Computed values

Ti3NbN4 (P4/mmm) | MACE-MPA-0 (machine-learned potential) | bulk modulus: 263 GPa
CdHgS2 (R3m), (11-20) surface, 6.2 Å film | HSE06@PBE | calculated band gap: 2.17 eV
wurtzite BN(11-20) surface, thickness t = 7.6 Å | HSE06@PBE | calculated band gap: 5.46 eV; vs measured: bulk BN (phase not stated): band gap 6.4 eV (300 K, indirect)
CdScSn (P-62m) | GGA-PBEsol | formation energy: -0.36 eV per atom
3C-CSi (F-43m), neutral C-site vacancy, 54-atom simulation cell | GGA-PBEsol | mean outward shift of the defect site's first shell of neighbours: 0.023 Å | largest shift of a host atom: 0.023 Å
Cr4NiSe8Zn (F-43m) | GGA-PBE (remark: doubtful) | density: 5.616 g/cm³ | mean distance to the nearest neighbour: 2.443 Å | lattice constant a: 10.45 Å | mean distance from Ni to its 4 nearest neighbours: 2.364 Å | mean distance from Zn to its 4 nearest neighbours: 2.452 Å
Pt2Mo-type VNi2 (Immm), (100) surface, 5.0 Å film | rev-vdW-DF2 | density of states within about 0.2 eV of the Fermi level: 1.498 states/eV per atom
F2H4N2Sn (C2/m), 2D form, thickness 1 layer | HSE06@PBE | calculated band gap: 5.00 eV
ordered ZnSe0.25Te0.75 (Amm2), neutral Te-site vacancy (site 2 of 2), 32-atom simulation cell | r²SCAN | mean outward shift of the defect site's first shell of neighbours: -0.203 Å | largest shift of a host atom: 1.267 Å
PtSe2, sheet | LAK | electron affinity: 4.35 eV
PdPtW (Imm2) | GGA-PBE | density of states within about 0.2 eV of the Fermi level: 0.560 states/eV per atom | mean Fermi velocity: 5.130 10⁵ m/s
hexagonal NbSi2(0001) surface, thickness t = 8.8 Å | r²SCAN (remark: doubtful: it includes the strain energy of another functional's geometry) | surface energy: 2.34 J/m²
orthorhombic PdSi(010) surface, thickness t = 10.4 Å | GGA-PBE | density of states within about 0.2 eV of the Fermi level: 0.341 states/eV per atom
Mg4PdZn(100) surface (C2/m), thickness t = 15.2 Å | GGA-PBE | surface energy: 0.71 J/m²
ordered Sc0.5In0.5N(001) surface (I41/amd), thickness t = 9.1 Å | optB86b-vdW (remark: doubtful: it includes the strain energy of another functional's geometry) | surface energy: 1.23 J/m²
ordered Cs0.25Rb0.75H (Pm-3m), neutral H self-interstitial, 32-atom simulation cell | GGA-PBEsol | net spin moment of the cell: 1 μB | largest spin moment on one atom: 0.018 μB
ordered Mg0.5Zn0.5O(010) surface (Pmc21), thickness t = 16.8 Å | r²SCAN | mean distance to the nearest neighbour: 1.940 Å | distance between the film's outermost nuclei: 14.90 Å | shortest distance between two atoms: 1.881 Å
rutile VO2 (P42/mnm), neutral V vacancy, 24-atom cell, O-rich | GGA-PBE (remark: doubtful: it includes the strain energy of another functional's geometry) | formation energy: -3.00 eV
CoGe2Mo (P21) | GGA-PBEsol | formation energy: -0.17 eV per atom
ordered ScTa0.5Nb0.5O4(001) surface (Immm), thickness t = 6.8 Å | GGA-PBE | electron affinity: 3.88 eV
β-Ge3N4, neutral N-site vacancy (site 2 of 2), Ge-rich case, periodic cell with 28 atoms | GGA-PBE (remark: doubtful: it includes the strain energy of another functional's geometry) | formation energy: 2.45 eV
ferroelectric orthorhombic HfO2 | AM05 (remark: doubtful: it includes the strain energy of another functional's geometry) | formation energy: -3.56 eV per atom; vs measured: HfO2 (phase not stated): formation enthalpy -1140 kJ/mol (298 K)
O3PdSr2(100) surface (Immm), thickness t = 3.6 Å | HSE06@PBE | calculated smallest direct gap: 1.860 eV
spinel CdGa2O4 (Fd-3m), neutral O-site vacancy, 28-atom simulation cell | HSE06@PBE | calculated widest gap near the Fermi level: 1.400 eV | calculated gap between filled and empty levels: 1.400 eV; vs measured: undoped CdGa2O4 (Fd-3m): band gap 3.5 eV (powder, diffuse reflectance)
inverse perovskite Ba3OPb (Pm-3m) | WC | calculated band gap: 0.00 eV
C2I2LaY (Cm), 2D form, thickness 1 layer | LDA (remark: doubtful) | work function: 4.78 eV
Au4PbBi (I-4m2), Sn substituting for Bi, under -0.8% of biaxial strain in the (001) plane, 1 in 4 | LDA | density of states within about 0.4 eV of the Fermi level: 0.332 states/eV per atom
ordered BiSbTe2.5Se0.5, 2D form | HSE (remark: doubtful: it includes the strain energy of another functional's geometry) | energy of mixing from BiSbTe3 and BiSbSe3 as such sheets: 4.861 meV/atom
Lu2O7ScTa (Ama2) | GGA-PBEsol | electron effective mass: 1.14 electron masses
LaPt2Si2(100) surface (P4/nmm), thickness t = 6.5 Å | GGA-PBE | mean distance to the nearest neighbour: 2.582 Å | distance between the film's outermost nuclei: 4.472 Å | shortest distance between two atoms: 2.397 Å
BiInSe3 (R3m), sheet, 1 layer | PBE+D3(BJ) | formation energy: -0.38 eV per atom
B2 CoAl (Pm-3m) | r²SCAN (remark: doubtful) | mean Fermi velocity: 2.960 10⁵ m/s